First-principles data

Crystal  Space group  System  Theory  Remark  Result  observed
CuPt-ordered In0.5Ga0.5Sb  R3m  Sn_{Ga}, biaxially strained by -1.5% in the (0001) plane ({111} in cubic notation), substituted fraction 1/7  DFT (PBEsol)  -  calculated energy separation between the highest filled and lowest empty states 0.000 eV  -
O4TiV  I-4m2  -  DFT (PBE)  -  electronic density of states near the Fermi level (within about 0.2 eV) 0.553 states/eV per atom; spin polarisation in the vicinity of the Fermi level 96.53 %; largest local magnetic moment (spin contribution) 0.973 μB  -
AgPtAu  C2/c  -  optB88-vdW  doubtful: it includes the strain energy of another functional's geometry  mixing energy relative to Ag2Au and Pt2Au in the C2/c structure -12.38 meV/atom  -
MoSi6W2  C222  Si_{Mo}^×, 36-site supercell, all Δμ = 0 relative to the elemental phases  DFT (PBEsol)  -  E_form 4.7 eV  -
ordered Hf0.5Zr0.5S0.5Se1.5  C2/m  -  r2SCAN+D3(BJ)  -  cell volume per atom 25 Å³/atom  -
SnSi4C5  Cm  neutral Si vacancy (site 3 of 4), 30-atom cell  DFT (PBEsol)  -  mean radial displacement of the defect's first coordination shell (positive outward) 0.223 Å; maximum host-atom displacement 0.248 Å  -
Ga2AlAsSb2  Imm2  (100) surface, 8.5 Å film  hybrid DFT (HSE06)  -  valence band maximum below the vacuum level 5.1 eV  -
Hf2O8TaZr  Amm2  Ta_{i}^×, 24-site supercell, all Δμ = 0 relative to the elemental phases  DFT (PBEsol)  -  E_form 4.3 eV  -
BN  P-6m2  -  rVV10  doubtful  length of lattice vector c 6.575 Å  a = 2.504, c = 6.674 Å (α-BN, graphite type)
2H epsilon-GaSe  -  freestanding sheet, 3-layer-thick film  r2SCAN+D3(BJ)  -  valence band maximum below the vacuum level 5.6 eV  GaSe (P-6m2): ionisation energy 5.4 eV (ultraviolet photoemission in ultrahigh vacuum)
HfSSe  C2/m  sheet, 2 layers  r2SCAN+D3(BJ)  -  CBM effective mass 0.36 m₀  -
ordered LiTa0.5Nb0.5O3  R-3  -  AM05  -  calculated band gap 2.7 eV  -